DFT results

| Compound | Symmetry | System | experimental value | Theory | Remark | Result |
|---|---|---|---|---|---|---|
| Ga3AlO6 | Cm | +3.6% uniaxial strain along [100] | Al0.5Ga1.5O3 (alloy, monoclinic beta, C2/m): band gap 5.15 eV (film, XPS energy loss onset) | r2SCAN meta-GGA | - | theoretical E_gap 3.3 eV |
| OsPbPAs | P3m1, No. 156 | - | - | r2SCAN meta-GGA | - | crystal density 8.415 g cm⁻³; mean distance to the closest neighbouring atom 2.422 Å; lattice parameter a 3.712 Å; lattice parameter c 8.325 Å; ⟨d⟩ from the Os site to its 4 NNs 2.269 Å |
| indium mononitride (InN) | - | - | a = 3.548 Å (hexagonal), density 6.89 g/cm³ (298 K, Archimedean displacement) | DFT (PBEsol) | - | lattice parameter a 3.532 Å; lattice parameter c 5.707 Å; crystal density 6.940 g cm⁻³; mean distance to the closest neighbouring atom 2.153 Å; min. N–1NN distance 2.153 Å; longest N bond length in the first coordination shell 2.162 Å |
| ordered FeS₀.₇₅Te₀.₂₅ | P4mm, No. 99 | under biaxial strain of +1% in the (001) plane | - | PBE+D3(BJ) | - | DOS within ~0.2 eV of EF 0.625 states/eV per atom; degree of spin polarisation around EF -3.20 %; maximum spin magnetic moment on a single atom 0.067 Bohr magnetons; elastic strain energy 2.045 meV per atom; average in-plane stress (tensile positive) 1.964 GPa |
| GaAl₂Cr₆MgAs₃ | P-6m2, No. 187 | under biaxial strain of -1% in the (0001) plane | - | DFT (PBE) | - | εzz (z normal to the (0001) plane) 0.424 % |
| intermetallic Fe₂Co₃Ni | Cm, No. 8 | - | - | RPBE | - | D(EF) 0.917 states/eV per atom; degree of spin polarisation around EF -66.99 %; maximum spin magnetic moment on a single atom 2.669 Bohr magnetons |
| WMoSe2Te2 | P3m1 | +1.5% uniaxial strain along [11-20], other dimensions held | - | DFT-LDA | - | hole effective mass (harmonic mean over directions) 1.057 m_0 |
| MgZr | P-6m2 | - | - | PET-MAD-S 1.6 (machine-learned potential) | - | mean atomic volume 22 Å³ per atom |
| calcium lead titanium oxide CaPbTi₂O₆ | P4mm, No. 99 | - | - | DFT (PBEsol) | - | theoretical smallest valence-to-conduction band gap at the same k-point 2.736 eV |
| AlB₂Sb₃ | Fmm2, No. 42 | - | - | rev-vdW-DF2 | - | crystal density 4.516 g cm⁻³; mean distance to the closest neighbouring atom 2.216 Å; lattice parameter a 3.924 Å; lattice parameter c 20.85 Å; average distance from the Sb site to the atoms in its nearest-neighbour shell 2.188 Å |
| indium gallium aluminum nitride InGa₂Al₂N₅ | R3m, No. 160 | - | - | rSCAN | - | average electron effective mass 0.21 m_0 |
| intermetallic Fe₃Co₂Pd | P4/mmm, No. 123 | - | - | DFT (PBEsol) | - | DOS within ~0.2 eV of EF 0.679 states/eV per atom; degree of spin polarisation around EF -55.08 %; maximum spin magnetic moment on a single atom 2.797 Bohr magnetons |
| zirconium silver carbide Zr₂AgC | P6₃/mmc, No. 194 | - | - | r2SCAN meta-GGA | - | theoretical E_gap 0.0 eV |
| MgPbSeTe | R3m, No. 160 | lattice parameters set to PbCdSeTe values | - | HSE06 hybrid DFT | - | theoretical smallest valence-to-conduction band gap at the same k-point 1.379 eV |
| Na3Fe3PtO8 | R-3m | - | - | DFT (PBE) | not the ground state; doubtful: the cells may be in different spin or electronic states, so their differences needn't come from the stated change | magnetic moment per atom 0.9 Bohr magnetons per atom |
| intermetallic Y₂Pd₂Pb | P4/mbm, No. 127 | +0.5% strain applied along the [001] axis | - | DFT (PBEsol) | doubtful | DOS within ~0.2 eV of EF 0.561 states/eV per atom; elastic strain energy 0.126 meV per atom |